{"formula": "Sr4Bi6O19", "sg": "I23", "case": "(110) surface", "xc": "r2SCAN+rVV10", "surface formation energy [J/m²]": 1.01}
{"formula": "Ba₂MoSnAs₄", "sg": "P1̄", "xc": "DFT-r2SCAN", "calculated density [g/cm³]": 5.54, "decomposition energy (negative if stable) [meV/atom]": 114, "E_coh per atom [eV atom⁻¹]": 3.78, "DOS at EF [per eV per atom]": 0.26}
{"formula": "Ta₂O₅", "sg": "I4₁/amd", "case": "non-spin-polarized", "xc": "r2SCAN+rVV10", "calculated Eg (direct) [eV]": 3.35, "expt.": "Ta2O5 (Amm2): band gap = 4.0 eV (powder, diffuse reflectance)"}
{"formula": "CaCuMn₂Tc₄O₁₂", "sg": "Immm", "xc": "r2SCAN+U", "calculated Eg (direct) [eV]": 0.50}
{"formula": "Sr₂ReO₄", "sg": "I4/mmm", "xc": "DFT-HSE06", "net spin moment [μB/atom]": 0.00}
{"formula": "CsCuMoS₄", "sg": "I4̄", "xc": "DFT-r2SCAN", "net spin moment [μB/atom]": 0.00}
{"formula": "LaTaCuSi", "sg": "P1̄", "xc": "DFT-r2SCAN", "calculated density [g/cm³]": 8.35, "decomposition energy (negative if stable) [meV/atom]": 88, "E_coh per atom [eV atom⁻¹]": 5.55, "DOS at EF [per eV per atom]": 0.56}
{"formula": "Mg₂AlNbO₆", "sg": "R3", "xc": "DFT-r2SCAN", "V/N [Å^3/atom]": 10.1}
{"formula": "Mn₂Sc₂S₅", "sg": "C2/m", "xc": "r2SCAN+rVV10", "E_f [eV atom⁻¹]": -1.68}
{"formula": "Hf3GeC2", "sg": "R-3m", "xc": "DFT-r2SCAN", "V/N [Å^3/atom]": 14.7}
{"formula": "WMn₂Fe₂Ge", "sg": "Amm2", "xc": "r2SCAN+rVV10", "calculated density [g/cm³]": 10.26, "decomposition energy (negative if stable) [meV/atom]": 140, "E_coh per atom [eV atom⁻¹]": 4.84, "DOS at EF [per eV per atom]": 0.63}
{"formula": "Li₃Be₂As₂Cl", "sg": "I4/mmm", "xc": "DFT-HSE06", "calculated VBM–CBM gap [eV]": 1.86}
{"formula": "LiBa₃Ni₂N₃", "sg": "Cccm", "xc": "DFT-r2SCAN", "remark": "the magnetic order is undecided", "net spin moment [μB/atom]": 0.21}
{"formula": "Ba2Fe2O5", "sg": "Ama2", "xc": "DFT-r2SCAN", "E_f [eV atom⁻¹]": -2.32}
{"formula": "FeV(BO₃)₂", "sg": "P2₁/c", "xc": "DFT (HSE06)", "HSE06 starting-point band gap for G0W0 [eV]": 2.55}
{"formula": "Pb3Fe4O9", "sg": "R-3", "case": "(01-12) surface", "xc": "r2SCAN+U", "surface formation energy [J/m²]": 0.72}
{"formula": "NO2", "sg": "Pnma", "case": "(301) surface", "xc": "r2SCAN+rVV10", "remark": "perhaps lowered by a distortion", "surface formation energy [J/m²]": 0.18}
{"formula": "Sr₃IrO₅", "sg": "P2₁", "xc": "DFT-r2SCAN", "remark": "without spin-orbit coupling", "calculated VBM–CBM gap [eV]": 0.12}
{"formula": "Y3S5", "sg": "P21/c", "xc": "r2SCAN+rVV10", "E_f [eV atom⁻¹]": -2.23}
{"formula": "BiGa₃O₆", "sg": "Cmc2₁", "xc": "r2SCAN+rVV10", "calculated Eg (direct) [eV]": 3.12}
{"formula": "MnPd2F6", "sg": "P42/mnm", "xc": "r2SCAN+U", "E_f [eV atom⁻¹]": -1.93}
{"formula": "MnFeHfN3", "sg": "I4/mmm", "xc": "DFT-r2SCAN", "E_f [eV atom⁻¹]": -0.70}
{"formula": "Sr₄CoN₃", "sg": "P6̄m2", "xc": "DFT-r2SCAN", "V/N [Å^3/atom]": 24.3}
{"formula": "ScNbFe₃Ge", "sg": "P6₃mc", "case": "double counting: fixed, bands: pbesol, kelvin: 600", "xc": "PBEsol+DMFT at 600 K with a fixed double counting", "smaller of the magnetic-ion shares of the valence and conduction band edge states in DMFT, taken as 0 when no gap exists or a wide band sets it [%]": 0.00}
{"formula": "Cr₂Ga₃Si", "sg": "P2", "xc": "DFT-r2SCAN", "V/N [Å^3/atom]": 15.6}
{"formula": "Y₂AgNiO₅", "sg": "C2/m", "xc": "r2SCAN+U", "highest magnetic moment on any atom [μ_B]": 0.88, "net magnetization [T]": 0.00, "E(lowest non-FM order) − E(FM) [meV per magnetic atom]": -88}
{"formula": "YFe2Ge2", "sg": "I4/mmm", "case": "no spin", "xc": "DFT-r2SCAN", "E_f [eV atom⁻¹]": -0.27}
{"formula": "Ba2Mn(OH)6", "sg": "P21/c", "xc": "r2SCAN+U", "V/N [Å^3/atom]": 11.0, "expt.": "volume = 11.10 Å³/atom (298 K, diffraction)"}
{"formula": "FeAu₄", "sg": "C2/m", "xc": "DFT-r2SCAN", "highest magnetic moment on any atom [μ_B]": 3.34, "net magnetization [T]": 0.00, "absolute DOS spin polarization at EF [%]": 0.00, "E(lowest non-FM order) − E(FM) [meV per magnetic atom]": -23.5, "expt.": "FeAu4 (alloy, Fm-3m): saturation moment per atom = 0.52 μB (saturation magnetisation at 5 K)"}
{"formula": "Sr4Y2(Se2)(P2Se6)Se4", "sg": "P21", "xc": "DFT-r2SCAN", "E_f [eV atom⁻¹]": -1.54}
{"formula": "LaCo₂F₇", "sg": "P2₁", "xc": "r2SCAN+U", "E_f [eV atom⁻¹]": -3.20}
{"formula": "SrW₂O₇", "sg": "P1̄", "xc": "DFT-r2SCAN", "net spin moment [μB/atom]": 0.00}